First-principles data

| crystal | symmetry | case | theory | remark | result | observed |
|---|---|---|---|---|---|---|
| intermetallic CoNiCuAl2 | P3m1 | applied [0001]–[1-100] shear of +4.5% | rSCAN | - | D(E) averaged from about 0.2 eV below to about 0.2 eV above EF 0.541 states/eV per atom | - |
| manganese silicide Mn5Si | Cmmm | - | DFT (LDA) | - | computed energy band gap 0.00 eV | - |
| At3In2 | I4_1/amd | - | PET-MAD-S 1.6 (machine-learned potential) | without LO-TO splitting | highest phonon wavenumber at q = 0 (without LO–TO splitting) 113 cm^-1 | - |
| chalcopyrite zinc silicon phosphide | I-42d | +1.5% biaxial strain in (001), no Poisson relaxation | DFT-r2SCAN | - | average nearest-neighbor distance 2.301 Å; shortest Zn nearest-neighbour distance 2.391 Å; distance from Zn to its farthest first-shell neighbor 2.391 Å | - |
| cesium copper aluminum fluoride CsCuAlF6 | C2 | same cell size and shape as CsAgAlF6 | DFT-r2SCAN | - | lowest optical phonon frequency at Γ (imaginary shown as negative) 51.30 cm^-1 | - |
| rocksalt gallium telluride | Fm-3m | -2% strain applied along the [111] axis | DFT (LDA) | - | average volume per atom 24.1 A^3/atom | unstrained GaTe (C2/m): volume = 29.94 Å³/atom (diffraction) |
| copper zirconium telluride Cu2ZrTe3 | C2/m | - | HSEsol | - | computed smallest direct gap 0.530 eV | - |
| titanium aluminum oxide Ti2AlO | P6_3/mmc | - | DFT-r2SCAN | - | intrinsic resistivity at 300 K 57.5 μΩ·cm | - |
| intermetallic Pd2In2Sn | P-3m1 | - | DFT-PBEsol | - | formation energy -0.47 eV atom⁻¹ | - |
| indium gallium aluminum arsenide In3GaAl2As6 | P3m1 | - | DFT-r2SCAN | - | lowest optical phonon frequency at Γ (imaginary shown as negative) 32.23 cm^-1; isotropic average of the lattice thermal conductivity tensor at room temperature 16.82 W/m-K; lattice thermal conductivity κ⊥ (normal to c) at room temperature 19.97 W/m-K; average lattice thermal conductivity of the isotopically pure crystal at room temperature 16.90 W/m-K | - |
| Mg2NiCu | Fm-3m | - | DFT-HSE06 | - | lowest optical phonon frequency at Γ (imaginary shown as negative) 108.6 cm^-1 | - |
| intermetallic HfTa3Rh4 | Cm | ε_biax = -0.8% in the (001) plane | DFT-PBEsol | - | lowest optical phonon frequency at Γ (imaginary shown as negative) 74.56 cm^-1 | - |
| ordered PbGe0.5Si3.5 | R3m | same cell size and shape as Sn2GeSi7 | DFT-r2SCAN | - | average nearest-neighbor distance 2.400 Å; average of the 4 shortest interatomic distances from the Pb site 2.569 Å | - |
| RbNa2TaSe4 | I-42m | - | r2SCAN+D3(BJ)-ATM | - | average volume per atom 31.1 A^3/atom | - |
| intermetallic Y3In2Ag | P-3m1 | - | DFT-PBEsol | - | formation energy -0.48 eV atom⁻¹ | - |
| Sn5Ge4Si | R3m | - | DFT-r2SCAN | - | lowest optical phonon frequency at Γ (imaginary shown as negative) 30.72 cm^-1 | - |